Crystal; Space group; Case; Method; Remark; Result; experiment
Si3TeO8; #5; at the lattice parameters of TeSe3O8; RS-DDH; -; calculated Eg 5.60 eV; -
AuAgPd2In; #160; -; DFT (r2SCAN); -; "density 12.10 g/cm3; average nearest-neighbor distance ⟨dNN⟩ 2.786 angstrom; a-axis lattice constant 2.981 angstrom; lattice constant c 33.84 angstrom; mean bond length between the Pd site and its 12 nearest neighbours 2.890 angstrom"; -
Ti2ZnGa; #123; +3.6% (001) biaxial strain; AM05; -; calculated Eg 0.00 eV; -
MgBi2O6; P-31m; -; DFT-PBEsol; -; cell volume per atom 12.9 Å³ per atom; -
TlHBr2; #140; applied [110]–[001] shear of +3%; GLLB-SC; -; conduction-band effective mass 0.36 mₑ; -
AsF3; #40; -; HLE17; -; calculated Eg 6.37 eV; -
Sr3CaZn4O8; #6; -; vdW-DF2; doubtful: it includes the strain energy of another functional's geometry; formation energy per atom -2.60 eV per atom; -
Cs2Hg2Br2I3Cl; #6; -; DFT (r2SCAN); -; "a-axis lattice constant 8.072 angstrom; b-axis lattice constant 6.788 angstrom; lattice constant c 8.735 angstrom; density 4.548 g/cm3; average nearest-neighbor distance ⟨dNN⟩ 2.824 angstrom; conventional-cell β 108.5 °"; -
Cd3STe2; Imm2; -; DFT (r2SCAN); -; "polycrystalline shear modulus in the Voigt-Reuss-Hill approximation 15.13 GPa; E_VRH 40.91 GPa; νH 0.352; vL (polycrystal) 3.486 km/s; transverse wave speed cT in a polycrystalline solid 1.665 km/s"; -
bromoform (CHBr3); #173; at p = 8 GPa; DFT (LDA); -; conduction-band effective mass 0.61 mₑ; -
PbTe; #194; +1% strain applied along the [0001] axis; DFT (r2SCAN); -; cell volume per atom 35.5 Å³ per atom; unstrained PbTe (Fm-3m): volume 33.36 Å³/atom (120 K, diffraction)
CoSc2O; #166; -1% strain applied along the [0001] axis; DFT-PBEsol; -; "electronic DOS in a window of about ±0.2 eV centered on the Fermi energy 0.669 states/eV per atom; average Fermi velocity 3.208 10⁵ m/s; strain energy per atom 0.714 meV/atom; axial stress under uniaxial loading (tensile positive) -2.087 GPa"; -
CoCrRhSe4; #8; parallel (FM) spin order; LDA (VWN); -; magnetic moment per atom 0.33 μB per atom; -
Nb2NiAl3; #194; -; r2SCAN-L; -; electronic DOS in a window of about ±0.4 eV centered on the Fermi energy 0.502 states/eV per atom; -
brookite (TiO2); -; applied [001]–[100] shear of +1.8%; DFT (r2SCAN); -; "mh* (harmonic average over directions) 1.509 mₑ; strain energy per atom 1.193 meV/atom; shearing stress 1.987 GPa"; unstrained TiO2 (anatase, I41/amd): hole mass 0.8 m_e
Zr2CoZn; P4/mmm; -; rMS-RPBEl; "not the ground state; doubtful"; cell volume per atom 17.2 Å³ per atom; -